Computed values

Mg5Pd (space group P4/mmm) by r²SCAN → formation enthalpy -0.24 eV per atom
Li2MgPb3 (space group P4/mmm) by r²SCAN → formation enthalpy -0.24 eV per atom
Na3TbHg2Pb2 (space group Fmmm, no. 69) by r²SCAN → formation enthalpy -0.37 eV per atom
CsInSb (space group P4/nmm, no. 129) by r²SCAN+rVV10 → formation enthalpy -0.48 eV per atom
LiTmCuF6 (space group P312, no. 149) by r²SCAN → formation enthalpy -3.29 eV per atom
sodium hydride (space group P63/mmc, no. 194) by r²SCAN → formation enthalpy -0.25 eV per atom [lab value: NaH (rock-salt, Fm-3m): formation enthalpy -14 kcal/mol]
Ta2Zn (space group I4/mmm, no. 139), without spin polarization by r²SCAN → formation enthalpy 0.10 eV per atom
RaGe3 (space group P63/mmc, no. 194) by r²SCAN → formation enthalpy -0.32 eV per atom
Li2ThN2 (space group P-3m1, no. 164) by r²SCAN+rVV10 → formation enthalpy -1.24 eV per atom
cesium tribromide (space group Pnma, no. 62), without spin polarization by r²SCAN+rVV10 → formation enthalpy -1.10 eV per atom [lab value: CsBr3 (Pnma): formation enthalpy -432.6 kJ/mol (298.15 K, National Bureau of Standards evaluation of measurements)]
CaZnNF (space group P4/nmm) by HSE06 → formation enthalpy -1.59 eV per atom
Sm3NbO7 (space group Amm2) by r²SCAN → formation enthalpy -3.57 eV per atom
Li2SrHg2 (space group I4/mmm, no. 139) by PBEsol → formation enthalpy -0.40 eV per atom
silver tetraiodozincate (space group Pmn21, no. 31) by r²SCAN → formation enthalpy -0.48 eV per atom
mohite (dicopper tin trisulfide) by r²SCAN+rVV10 → formation enthalpy -0.43 eV per atom [lab value: formation enthalpy -263.8 kJ/mol (powder, measured enthalpy of 2CuS + SnS reaction)]
(NO)(ClF2) (space group P21/m) by HSE06+D3 → formation enthalpy -0.41 eV per atom
K2Na2BeP2 (space group R-3m, no. 166) by r²SCAN → formation enthalpy -0.49 eV per atom
SnMoO2F4 (space group P-421m, no. 113) by r²SCAN → formation enthalpy -2.36 eV per atom
MgPdAl (space group P-62m, no. 189) by r²SCAN → formation enthalpy -0.60 eV per atom
Zr2O (space group P-3m1, no. 164) by r²SCAN → formation enthalpy -1.92 eV per atom
Ir2ZnAl (space group Fm-3m, no. 225) by r²SCAN → formation enthalpy -0.68 eV per atom
Ti2Ru3Sb2 (space group R3m) by r²SCAN → formation enthalpy -0.65 eV per atom
Sr2La2P3H (space group P4/mmm, no. 123) by HSE06 → formation enthalpy -1.28 eV per atom
barium zinc fluoride (space group I41/a, no. 88) by r²SCAN → formation enthalpy -3.36 eV per atom